First-principles data

Crystal & Symmetry & Method & Theoretical E_g (direct) [eV] & experiment \\
\hline
In4Te3 & Pnnm, orthorhombic & hybrid DFT (HSE06) & 0.48 & band gap 0.48 eV \\